Simulation summary

We ran MACE-MPA-0 (machine-learned potential) on InSbO2Te2 (space group Cmmm, #65) (remark: without LO-TO splitting) and found that its top optical phonon is 581 cm⁻¹. We ran PET-OMat-S (machine-learned potential) on Y2Co8GaAl (space group Cmmm, #65) and found that its energy of formation is -0.3 eV per atom. When AlB2P2As (space group P3m1, #156) is calculated with MACE-MPA-0 (machine-learned potential), the volume is 15 Å³ per atom. When Si2CGe (space group I-42d, #122) is calculated with PET-OMat-S (machine-learned potential), the lowest optical phonon at the zone centre (negative if imaginary) is 148.1 cm⁻¹. We ran RPBE on Sc2O2Te (space group I4/mmm, #139) and found that its lowest optical phonon at the zone centre (negative if imaginary) is 36.02 cm⁻¹. We ran r²SCAN on TiSi2C3 (space group I-4m2, #119) (+2% (001) biaxial strain, out-of-plane dimension fixed) and found that its energy relative to the unstrained cell is 12.66 meV/atom and its mean in-plane stress, positive in tension is 8.651 GPa. We ran PBEsol on MoRu (space group P-6m2) and found that its lowest optical phonon at the zone centre (negative if imaginary) is 134.7 cm⁻¹. When Pb2HfTiO6 (space group Imm2, #44) is calculated with WC, the calculated band gap is 2.3 eV. We ran PBE on a two-dimensional crystal of ReSeS (in the unit cell of TaSeS) and found that its mean distance to the nearest neighbour is 2.439 Å, its height between the outermost atoms is 3.223 Å and its mean distance from the Re site to its 6 nearest neighbours is 2.465 Å. When cubic perovskite SrTiO3 (uniaxial ε_[001] = +1.5%, ε_⊥ = 0) is calculated with PBE, the energy relative to the unstrained cell is 2.340 meV/atom and the uniaxial stress, positive in tension is 4.327 GPa. When a two-dimensional crystal of MoSSe is calculated with PBEsol, the mean in-plane Young's modulus of the sheet is 123.2 N/m. When GeSi2 (space group P3m1, #156) is calculated with r²SCAN, the calculated band gap is 0.8 eV. We ran r²SCAN on a two-dimensional crystal of Hf2Sn2SSe7 (remark: doubtful) and found that its work function is 6.0 eV. We ran r2SCAN+rVV10 on GaAlPSb (space group Pmm2) (remark: without LO-TO splitting) and found that its top optical phonon is 403 cm⁻¹. When ZnNi2O4 spinel (AFM, alternating (001) planes) is calculated with PBE, the density of states within about 0.4 eV of the Fermi level is 0.572 states/eV per atom, the largest spin moment on one atom is 0.756 μB and the energy relative to the ferromagnetic start is 24.49 meV per Ni atom. Experimentally, unstrained AgZn (CsCl type (B2), Pm-3m) has a = 3.162 Å. When β′-AgZn (ε_[111] = +0.5%, uniaxial) is calculated with PBE, the lattice constant a is 3.186 Å, the density is 8.897 g/cm³, the mean distance to the nearest neighbour is 2.755 Å, the shortest distance from Ag to its first shell of neighbours is 2.755 Å, the longest distance from Ag to its first shell of neighbours is 2.771 Å and the mean transverse strain is -0.151 %. We ran LDA on a two-dimensional crystal of Mo2SSe3 (uniaxial Δa/a_0 = +3.2%, with a the shortest lattice vector) (remark: doubtful) and found that its ionization potential is 5.4 eV. We ran rVV10 on GaB3N2As2 (space group Pmm2) and found that its calculated band gap is 0.2 eV. We ran PBEsol on a two-dimensional crystal of BiSbSe3 (+0.75% in-plane biaxial strain) and found that its mean distance to the nearest neighbour is 2.853 Å, its height between the outermost atoms is 6.863 Å, its shortest distance from Bi to its first shell of neighbours is 2.842 Å and its longest distance from Bi to its first shell of neighbours is 3.054 Å. When Co3NiSi8 (space group C2/m, #12) (ε_[001] = -3.6%, uniaxial) is calculated with PBE, the volume is 13 Å³ per atom. When La2ScTiO6 (space group P4/mmm) is calculated with PBE, the net moment is 0.0 μB per atom. When In2CS (space group P3m1, #156) (+2% (0001) biaxial strain, out-of-plane dimension fixed) is calculated with PBE, the energy relative to the unstrained cell is 8.646 meV/atom and the mean in-plane stress, positive in tension is 3.213 GPa. When CuPt-ordered InGaAs2 (space group R3m, #160) (+4.5% biaxial strain parallel to (0001)) is calculated with PET-OMat-S (machine-learned potential), the volume is 29 Å³ per atom. We ran PBE+D3(BJ) on cubic Mg2Sn (remark: doubtful) and found that its density of states within about 0.2 eV of the Fermi level is 0.086 states/eV per atom. We ran PBE on Cs3Rb (space group Fm-3m) and found that its density of states within about 0.2 eV of the Fermi level is 1.085 states/eV per atom and its mean Fermi velocity is 4.520 10⁵ m/s. As measured, GaSe (P63/mmc) has a smallest direct gap of 1.97 eV (powder, diffuse reflectance). When β-GaSe (space group P63/mmc) is calculated with HSEsol, the calculated smallest direct gap is 1.638 eV. When MgZnTe2 (space group P-4m2, #115) (+2.4% (110) biaxial strain, out-of-plane dimension fixed) is calculated with PBE, the mean distance to the nearest neighbour is 2.767 Å, the shortest distance from Mg to its first shell of neighbours is 2.847 Å and the longest distance from Mg to its first shell of neighbours is 2.847 Å. We ran r2SCAN+rVV10 on MnS (space group P63/mmc, #194) (under 6 GPa pressure) and found that its net moment is 0.0 μB per atom. When IrNiGe (space group P63/mmc, #194) is calculated with PBE (remark: doubtful: it includes the strain energy of another functional's geometry), the energy of formation is -0.1 eV per atom. We ran PBE on Y2CuGa8 (space group P4/mmm, #123) (ε_[100] = -0.5%, uniaxial) and found that its volume is 19 Å³ per atom. When a sheet of TiSe2 (on the lattice of TiS2) is calculated with r²SCAN, the density of states within about 0.2 eV of the Fermi level is 0.268 states/eV per atom. Measurements on TiCl4 (P21/c) find a volume of 29.62 Å³/atom (150 K, diffraction). We ran PET-OMAD-S+D3(BJ) (machine-learned potential) on TiCl4 (space group P2/c, #13) and found that its volume is 23 Å³ per atom.